Computed values

We ran PET-OMAD-S (machine-learned potential) on TaVN (space group #156) (remark: without LO-TO splitting) and found that its highest-frequency Γ mode without LO–TO splitting is 603 cm^-1. When Mg3Zn4O7 (space group #160) (ordered, space group R3m, 43% unlike pairs) is calculated with PBE+D3, the total energy with respect to the R3m configuration with 29% unlike-atom pairs is -2.517 meV atom⁻¹. When CdTe (fixed HgTe cell) is calculated with GGA-PBE, the bulk modulus B_0 is 32 GPa. In experiments on CdTe (zincblende, F-43m), the bulk modulus is 42 GPa (powder, high-pressure XRD). We ran r²SCAN on V3B4 (space group #71) (+1% (010) biaxial strain) and found that its lattice parameter a is 3.000 Å, its cell parameter along the b axis is 3.012 Å, its unit-cell edge length c is 13.29 Å, its ρ is 5.421 g/cc, its average distance from each atom to its closest neighbor is 1.965 Å and its shortest B–neighbor distance in the first coordination shell is 1.741 Å. In experiments on V3B4 (Immm), a = 2.982, b = 3.06, c = 13.225 Å (295 K, diffraction, on the paper's own axes). In experiments on unstrained V3B4 (orthorhombic, Immm), the density is 5.43 g/cm³ (theoretical density). When ZrNbN2 (space group #187) (-3% (0001) biaxial strain) is calculated with GGA-PBE, the average volume per atom is 11 Å^3/atom. We ran GGA-PBE on ordered SrCo2As0.5Sb1.5 (space group #38) and found that its average volume per atom is 21 Å^3/atom. When zinc-blende GaN (P = 4.5 GPa) is calculated with GGA-PBE, the average volume per atom is 11 Å^3/atom. As measured, GaN (P63mc) at ambient pressure has a volume of 11.52 Å³/atom (diffraction). We ran GGA-PBEsol on ReVS2Se2 (space group #156) and found that its density of states within about 0.2 eV of the Fermi energy is 0.704 states/eV per atom. We ran r²SCAN on Ba2Sb2O5 (space group #14) (+2% (001) biaxial strain) and found that its lattice parameter a is 7.354 Å, its cell parameter along the b axis is 7.728 Å, its unit-cell edge length c is 5.847 Å, its ρ is 6.007 g/cc, its average distance from each atom to its closest neighbor is 2.147 Å and its shortest Sb–neighbor distance in the first coordination shell is 1.966 Å. We ran r²SCAN on tetragonal SiS2 (space group I-42d) (-0.75% biaxial strain in the (001) plane) and found that its E_strain is 0.249 meV atom⁻¹ and its average in-plane stress (σ_xx + σ_yy)/2 (tensile > 0) is -0.192 GPa. When PbSc4Te7 (space group #164) is calculated with rev-vdW-DF2, the average volume per atom is 31 Å^3/atom. We ran r²SCAN on PbCr2GeO6 (space group #99) (remark: doubtful: it includes the strain energy of another functional's geometry) and found that its formation enthalpy is -1.7 eV per atom. We ran GGA-PBE on Co2HfSi2 (space group #139) (-3% (001) biaxial strain) and found that its density of states within about 0.2 eV of the Fermi energy is 0.446 states/eV per atom, its E_strain is 28.85 meV atom⁻¹ and its average in-plane stress (σ_xx + σ_yy)/2 (tensile > 0) is -11.88 GPa. When ordered In0.5Al0.5Sb0.25As0.75 (space group #160) is calculated with PET-OMat-S (machine-learned potential) (remark: without LO-TO splitting), the highest-frequency Γ mode without LO–TO splitting is 342 cm^-1. When ZnSnO3 (space group #161) (+2% (0001) biaxial strain) is calculated with GGA-PBE (remark: doubtful), the directional harmonic mean hole mass ⟨1/m_h*⟩⁻¹ is 2.762 m₀. We ran GGA-PBEsol on CsRbAgInCl6 (space group F-43m) and found that its lowest optical-branch frequency at the BZ center (negative for an imaginary mode) is -37.40 cm^-1. When TiO2 (space group #154) is calculated with HSE03, the computed lowest direct bandgap is 4.801 eV. In the lab, TiO2 (anatase, I41/amd) shows a smallest direct gap of 3.98 eV (experiment quoted from earlier work). When Ba (space group P63/mmc) is calculated with GGA-PBEsol, the ρ is 3.866 g/cc, the average distance from each atom to its closest neighbor is 4.361 Å, the lattice parameter a is 4.377 Å, the unit-cell edge length c is 14.22 Å and the mean Ba-site bond distance (CN = 12) is 4.369 Å. When Ba (bcc, Im-3m) is measured, the density is 3.6 g/cm³ (293 K). We ran GGA-PBE on ordered Ba0.5Sr0.5Mg2Sb2 (space group #164) (fixed BaSrMg4Bi4 cell) and found that its computed lowest direct bandgap is 1.214 eV. We ran SevenNet-0 (machine-learned potential) on InGaO3 (space group #148) (uniaxial strain ∥ [0001]: +1.6%) and found that its average volume per atom is 12 Å^3/atom. Measurements on unstrained InGaO3 (P63/mmc) find a volume of 11.42 Å³/atom (diffraction). When a freestanding sheet of GaS (under an in-plane biaxial strain of -1.2%) is calculated with RPBE, the computed lowest direct bandgap is 2.428 eV. We ran PET-OMAD-S (machine-learned potential) on ordered In0.5Ga0.25Al0.25N (space group #156) (+1.5% (11-20) biaxial strain) and found that its average volume per atom is 13 Å^3/atom. We ran PET-MAD-S 1.6 (machine-learned potential) on InVO2S2 (space group Cmmm) and found that its isotropic shear modulus μ (Hill approximation) is 45.74 GPa, its isotropic Young's modulus in the Voigt–Reuss–Hill (VRH) scheme is 122.5 GPa, its ν_VRH is 0.340, its polycrystalline P-wave velocity is 6.284 km/s, its transverse sound velocity v_t of the polycrystalline aggregate is 3.096 km/s and its Debye temperature from elastic constants is 417.9 K. When Y2Sc3In2N7 (space group #160) (-0.5% (0001) biaxial strain) is calculated with PET-OMat-S+D3(BJ) (machine-learned potential), the average volume per atom is 12 Å^3/atom.